Calculated properties

With PBEsol+DMFT at 600 K, paramagnetic, we obtain for CsCoO2 (space group Cmce) a max. local √⟨m_z²⟩ (DMFT) of 3.66 μ_B, a largest long-lived local moment along one axis in paramagnetic DMFT of 3.6 μ_B and a theoretical energy gap of the paramagnetic state from dynamical mean-field theory of 2.1 eV. With r2SCAN, we obtain for monoclinic barium silver fluoride (BaAgF6) (space group C2/m) a ΔHf of -2.3 eV per atom. With a study of an altermagnet's splitting in HSE06 (with r2SCAN+U's k-mesh correction), we obtain for rhombohedral bismuth nickel oxide (BiNiO3) (space group R3c) (remark: from a coarse k-mesh) a mean AM spin splitting at the HSE06 level of 0.031 eV. Calculations on Ba3Er4O9 (space group R3) with PBE (remark: 4f moments left out) yield a net spin moment of 0.0 Bohr magnetons per atom. Calculations on monoclinic NaSr2IO6 (space group P2_1/c) with HSE06 yield a theoretical smallest direct band-gap energy Eg,dir of 4.97 eV, a bandgap calculated with spin–orbit coupling (SOC) of 4.84 eV, a density of 5.09 g/cc and a decomposition energy ΔEd (compound minus competing phases) of -54 meV atom⁻¹. Calculations on stannite-type CuZn2InSe4 with HSE06 yield a theoretical smallest direct band-gap energy Eg,dir of 1.44 eV. With r2SCANh, we obtain for monoclinic BeSiN2 (space group Pm) a net spin moment of 0.0 Bohr magnetons per atom. With PBEsol, we obtain for hexagonal titanium osmium phosphide (TiOsP) (space group P-62m) a net spin moment of 0.0 Bohr magnetons per atom. Calculations on tetragonal titanium iron phosphide (TiFe4P2) (space group P4_2/mnm) with r2SCAN yield a volume of 12 Å³/atom. Calculations on monoclinic potassium technetium oxide (K2TcO3) (space group C2/m) with r2SCAN yield a density of 4.36 g/cc and a cohesive energy of 4.39 eV per atom. Calculations on rhombohedral SrRuZn2 intermetallic (space group R-3m) (no spin) with r2SCAN yield a density of 6.89 g/cc, a cohesive energy of 2.86 eV per atom and a density of states at the Fermi energy of 0.34 per eV per atom. Calculations on tetragonal sodium gallium aluminum telluride (Na2GaAlTe4) (space group I-42m) with r2SCAN+rVV10 yield a ΔHf of -0.8 eV per atom. Calculations on Rb3Mg2PbBi3 (space group Cmme) with r2SCAN+rVV10 yield a ΔHf of -0.5 eV per atom. With PBE, we obtain for Rb2NaGaBi2 (space group Ibam) a volume of 38 Å³/atom. With r2SCAN+rVV10 with independent particles and HSE06's gap, we obtain for orthorhombic ordered AuI0.5Br0.5 (space group Cmme) (gap: HSE06, wavelength: 589, thickness: 500) a high-frequency dielectric constant ε∞ in the independent-particle approximation of 6.36. Calculations on hexagonal chromium boride (CrB2) (space group P6_3/mmc) with PBE yield a ΔHf of -0.3 eV per atom. As measured, CrB2 (P6/mmm) has a formation enthalpy of -119 kJ/mol (at 298 K, by solute-solvent drop calorimetry). With PBEsol, we obtain for monoclinic iridium osmium rhenium oxide (Ir2Os3ReO12) (space group P2/m) (remark: the magnetic order is undecided) a largest atomic magnetic moment of 0.46 μ_B, a magnetization of 0.07 T, an unsigned degree of spin polarisation at EF of 11 % and a magnetic energy difference ΔE = E_other − EFM (lowest-energy other order) of 1 meV per magnetic atom. With GW (G0W0 from HSE06), we obtain for tetragonal silver gold fluoride (AgAuF4) (space group I4/mcm) (start: HSE06) a theoretical band gap of 3.9 eV. With r2SCAN, we obtain for hexagonal lithium copper chloride (LiCuCl2) (space group P6_3/mmc) a density of 2.82 g/cc and a cohesive energy of 3.29 eV per atom. With PBE, we obtain for orthorhombic praseodymium nickel germanide (PrNi4Ge) (space group Cmmm) (remark: 4f levels left out) a theoretical band gap of 0.0 eV. Calculations on tetragonal UPt2Au2 intermetallic (space group I4/mmm) with r2SCAN yield a largest atomic magnetic moment of 1.83 μ_B, a magnetization of 0.00 T, an unsigned degree of spin polarisation at EF of 0.0 % and a magnetic energy difference ΔE = E_other − EFM (lowest-energy other order) of -50 meV per magnetic atom. Calculations on monoclinic sodium manganese oxide (NaMn4O8) (space group C2/m) with r2SCAN yield a largest atomic magnetic moment of 2.55 μ_B, a magnetization of 0.00 T, an unsigned degree of spin polarisation at EF of 0.0 % and a magnetic energy difference ΔE = E_other − EFM (lowest-energy other order) of -51 meV per magnetic atom. Calculations on tetragonal iron zinc indium hydride (Fe6ZnInH2) (space group P4/mmm) with r2SCAN yield a largest atomic magnetic moment of 2.45 μ_B, a magnetization of 1.63 T, an unsigned degree of spin polarisation at EF of 6 % and a magnetic energy difference ΔE = E_other − EFM (lowest-energy other order) of 58 meV per magnetic atom. With PBE, we obtain for hexagonal TcBe3 intermetallic (space group P6_3/mmc) a modulus of rigidity of 38 GPa and an elastic modulus of 106 GPa. Calculations on Pt2HfSn (space group P63/mmc) with PBE yield a ΔHf of -0.8 eV per atom. With a learned potential, on a structure that the potential relaxed and DFT didn't, we obtain for LiPbBr3 (space group R3c) an equilibrium volume V0 from ML force field relaxation only (no DFT relaxation) of 28.30 Å³/atom, a MLFF formation energy E_form of the MLFF-optimised structure without DFT re-optimisation of -1.238 eV per atom and a ΔE_MLIP vs. competing phases (MLIP-relaxed, not DFT-relaxed) of 31 meV atom⁻¹. Calculations on tetragonal Cs7Fe4As4Br5 (space group P4/mmm) with r2SCAN yield a largest atomic magnetic moment of 2.96 μ_B, a magnetization of 0.00 T, an unsigned degree of spin polarisation at EF of 0.0 % and a magnetic energy difference ΔE = E_other − EFM (lowest-energy other order) of -389 meV per magnetic atom. With r2SCAN, we obtain for tetragonal strontium iron oxide (Sr3FeO5) (space group P4/mmm) a density of 5.24 g/cc, a decomposition energy ΔEd (compound minus competing phases) of 10 meV atom⁻¹, a cohesive energy of 5.31 eV per atom and a density of states at the Fermi energy of 0.09 per eV per atom. With HSE06, we obtain for orthorhombic cesium vanadium nitride (CsVN2) (space group Cmce) a theoretical band gap of 1.9 eV. With r2SCAN+U+rVV10, we obtain for Fr7Fe2Cl11 (space group C2/m) a ΔHf of -1.9 eV per atom. Calculations on cubic Pa2CuGa6 intermetallic (space group Fm-3m) with r2SCAN yield a modulus of rigidity of 42 GPa and an elastic modulus of 110 GPa. Calculations on dolomite-type BaTi(BO3)2 with r2SCAN+rVV10 yield a density of 4.24 g/cc, a decomposition energy ΔEd (compound minus competing phases) of 8 meV atom⁻¹ and a cohesive energy of 6.78 eV per atom.